Computed values

1. Fe₃TcO₆ (P1): r2SCAN+U cell volume per atom 11 Å3/atom
2. LiNiCoF₆ (P4₂nm): r2SCAN+U cell volume per atom 11 Å3/atom
3. Mg₃Si₂O₅(OH)₄ (P31m): r2SCAN+D3 cell volume per atom 10 Å3/atom [measured: volume = 9.95 Å³/atom (293 K, diffraction)]
4. CaCo₂Ga₃ (Cmcm): r²SCAN cell volume per atom 16 Å3/atom
5. SrThN₂ (R3̄m): r2SCAN+rVV10 cell volume per atom 18 Å3/atom
6. MnPd3Ge (P4/nmm): GGA-PBE cell volume per atom 16 Å3/atom
7. KMo₂S₄ (P1̄): r2SCAN+rVV10 cell volume per atom 22 Å3/atom
8. KAgPtF₆ (F4̄3m): r²SCAN cell volume per atom 14 Å3/atom